Simulation summary

crystal	space group	case	theory	mean atomic volume [Å³ per atom]	experiment
Cd2Mg2S3Se	Cmm2, No. 35	-	DFT-HSE06	24.9	-
In2PdF5	P4/mmm, No. 123	-	PET-OMat-S (machine-learned potential)	20.0	-
BiSn2SbTe5	P1, No. 1	P1-ordered, unlike-pair fraction 67%	PET-OMat-S (machine-learned potential)	35.6	-
W5V3	Im-3m, No. 229	-	DFT-PBEsol	14.6	-
In5CuNi2	Imm2, No. 44	-	DFT-HSE06	19.9	-
PtCo2FeN	P4/mmm, No. 123	(001) plane strained biaxially by -2%	DFT-PBEsol	10.4	-
C10H8N2	P21/c, No. 14	-	HSE06+D3	10.5	volume = 10.67 Å³/atom (100 K, diffraction)
Zn3Ni6V2Ta	Cmmm, No. 65	-	HISS+SOC	11.9	-